Benchmark for CoCr2O4 (Fd-3m)

### Volume
| source | value | notes |
|---|---|---|
| rigid-ion Morse (force field) | 10.53 Å³/atom | calculated |
| MACE-MPA-0 (machine-learned potential) | 10.73 Å³/atom | calculated |
| lab | 10.34 Å³/atom | diffraction |